First-principles data

| formula | space group | system | functional | remark | result | experimental value |
|---|---|---|---|---|---|---|
| ZrInGa2 | No. 119 | - | r2SCAN | - | room-temperature resistivity 12 μΩ cm | - |
| PbCl2 | No. 11 | - | r2SCAN | - | cell length a 5.548 angstrom; lattice parameter b 4.514 angstrom; lattice parameter c 7.521 angstrom; density ρ 5.166 g/cm³; mean distance to the closest neighbouring atom 2.894 angstrom; average distance from Pb to its 7 nearest neighbors 2.977 angstrom | PbCl2 (Pnma): density = 5.85 g/cm³ (293 K) |
| AgSb2F12 | No. 2 | - | BEEF-vdW | - | volume 16 Å^3/atom | volume = 14.65 Å³/atom (diffraction) |
| RbNaPtC2 | P3m1 | - | rSCAN | - | E_form -0.1 eV per atom | - |
| Na3HgF6 | R3 | at 16 GPa | BLYP | doubtful: the average over energy may be far from the value at the Fermi level itself, and can even change the other way | D(E) averaged from about 0.2 eV below to about 0.2 eV above E_F 0.934 states/eV per atom | - |
| MoWFe6Si4 | No. 139 | - | HSE03 | - | D(E) averaged from about 0.4 eV below to about 0.4 eV above E_F 0.305 states/eV per atom; maximum zone-centre phonon frequency ω_max of the modelled cell 478.2 cm^-1 | - |
| BaTiO3 | No. 148 | cell parameters taken from BaZrO3 | PBEsol+DMFT | - | highest long-lived on-site d-electron moment in the paramagnetic (PM) phase 0.050 μB; instantaneous d-shell moment (maximum over sites) 1.179 μB | - |
| PCl2Br | P1 | - | HISS | - | calculated lowest direct band-gap energy E_dir 3.670 eV | - |
| AuPd2Zn | No. 123 | - | HSE06 | doubtful: it relaxed to a cell whose proportions differ from the given one's by over 8% | incompressibility 151 GPa | - |
| Ti2AgAl3 | Cmmm | +0.75% biaxial strain in the (010) plane | PET-OMat-S (machine-learned potential) | - | lowest zone-centre optic mode frequency (negative when imaginary) 92.38 cm^-1 | - |
| D019 Ni3Sn | - | +1.6% equibiaxial strain in (0001) | HSE06 | without LO-TO splitting | maximum zone-center phonon frequency (no LO-TO splitting) 265 cm^-1 | - |
| Ba2V2Se2OF2 | No. 139 | uniaxially strained by +1.5% along [100], zero transverse strain | r²SCAN+D3(BJ) | not the ground state | magnetization M 0.7 μB per atom | - |
| ZrMoNiSi3 | Amm2 | on the lattice of ZrHfNiSi3 | HSEsol | - | D(E) averaged from about 0.2 eV below to about 0.2 eV above E_F 0.335 states/eV per atom | - |
| Zn2GeSiN4 | No. 82 | -1% equibiaxial strain in (001) | DD-RSH-CAM | - | calculated lowest direct band-gap energy E_dir 4.679 eV | - |
| AlIr2Sn2 | No. 164 | - | r²SCAN+SOC | - | D(E) averaged from about 0.2 eV below to about 0.2 eV above E_F 0.230 states/eV per atom | - |
| TaTiW | No. 74 | cell parameters taken from ZrTiW | HISS | - | calculated VBM–CBM gap 0.0 eV | - |